Calculated properties

rock salt barium telluride (space group Fm-3m) by WC -> cell volume per atom 42.1 Å³ per atom; vs experimental value: volume 42.62 Å³/atom (diffraction)
C49 titanium disilicide, -2% biaxial strain in the (100) plane by HISS -> cell volume per atom 13.4 Å³ per atom; vs experimental value: unstrained TiSi2 (Fddd): volume 14.14 Å³/atom (diffraction)